DFT results

Ga2SbB2P5 in Cm, on the lattice of Ga2AlB2P5 by DFT-PBEsol (remark: without LO-TO splitting) -> highest Γ-point phonon frequency 721 cm⁻¹
2H-niobium disulphide, +2.25% shear strain between [1-100] and [0001] by r2SCAN+D3(BJ) (remark: without LO-TO splitting) -> highest Γ-point phonon frequency 409 cm⁻¹ [experiment: unstrained NbS2 (3-layer polytype, R3m): highest zone-centre phonon 450 cm⁻¹ (Raman spectroscopy)]
monoclinic SnCuLaS3 in #11, +1% biaxial strain in the (001) plane by DFT-PBEsol (remark: without LO-TO splitting) -> highest Γ-point phonon frequency 284 cm⁻¹
rhombohedral Ga2Cd2O5 in #160 by SevenNet-l3i5 (machine-learned potential) (remark: without LO-TO splitting) -> highest Γ-point phonon frequency 552 cm⁻¹
SrAl2C2 in P-3m1 by DFT (LDA) (remark: without LO-TO splitting) -> highest Γ-point phonon frequency 573 cm⁻¹
Au5Ag in Cmmm, +1% uniaxial strain along [010], other dimensions held by DFT-PBEsol (remark: without LO-TO splitting) -> highest Γ-point phonon frequency 154 cm⁻¹
rhombohedral BiOsBa2O6 in #148, at 3 GPa by HISS (remark: not the ground state; without LO-TO splitting) -> highest Γ-point phonon frequency 810 cm⁻¹
hexagonal Ti2MgC in #194 by MACE-MPA-0 (machine-learned potential) (remark: without LO-TO splitting) -> highest Γ-point phonon frequency 540 cm⁻¹
tetragonal SnMg2SiN4 in #121, at 8 GPa by DFT-PBEsol (remark: without LO-TO splitting) -> highest Γ-point phonon frequency 821 cm⁻¹
Ni5PtB6 in Cm by PET-OMat-S (machine-learned potential) (remark: without LO-TO splitting) -> highest Γ-point phonon frequency 741 cm⁻¹
cubic SnAg4Mg in #216 by DFT (r2SCAN) (remark: without LO-TO splitting) -> highest Γ-point phonon frequency 250 cm⁻¹
tetragonal In2LiAsS2 in #119 by DFT-PBEsol (remark: without LO-TO splitting) -> highest Γ-point phonon frequency 377 cm⁻¹
hexagonal Sn3Cu2Sc in #191 by DFT-PBEsol (remark: without LO-TO splitting) -> highest Γ-point phonon frequency 212 cm⁻¹
orthorhombic MoMg3P4 in #31 by PET-OMAD-S (machine-learned potential) (remark: without LO-TO splitting) -> highest Γ-point phonon frequency 424 cm⁻¹
orthorhombic GaAlAu4Mg2Ca2 in #21, -4.5% biaxial strain in the (010) plane by hybrid DFT (HSE06) (remark: without LO-TO splitting) -> highest Γ-point phonon frequency 350 cm⁻¹
hexagonal AlB2N3 in #186, at 8 GPa by DFT (r2SCAN) (remark: without LO-TO splitting) -> highest Γ-point phonon frequency 1284 cm⁻¹
orthorhombic Lu3SeP2 in #71 by WC (remark: without LO-TO splitting) -> highest Γ-point phonon frequency 324 cm⁻¹
monoclinic InAl3Mg2O8 in #8, on the lattice of Mg2Al3GaO8 by DFT-PBEsol (remark: without LO-TO splitting) -> highest Γ-point phonon frequency 830 cm⁻¹
CsBeBrCl2 in Cc, +2.4% uniaxial strain along [100] by DFT-PBEsol (remark: without LO-TO splitting) -> highest Γ-point phonon frequency 593 cm⁻¹
NaSr2AsO in P4/mmm by WC (remark: without LO-TO splitting) -> highest Γ-point phonon frequency 393 cm⁻¹
tetragonal CuMoCo in #129 by DFT (r2SCAN) (remark: without LO-TO splitting) -> highest Γ-point phonon frequency 265 cm⁻¹
tetragonal GaK2F5 in #123 by DFT-PBEsol (remark: without LO-TO splitting) -> highest Γ-point phonon frequency 520 cm⁻¹
orthorhombic CdSr2AsSb in #36, +1.5% biaxial strain in the (010) plane by DFT (r2SCAN) (remark: without LO-TO splitting) -> highest Γ-point phonon frequency 161 cm⁻¹
trigonal Os2SrO6 in #162 by DFT (LDA) (remark: without LO-TO splitting) -> highest Γ-point phonon frequency 680 cm⁻¹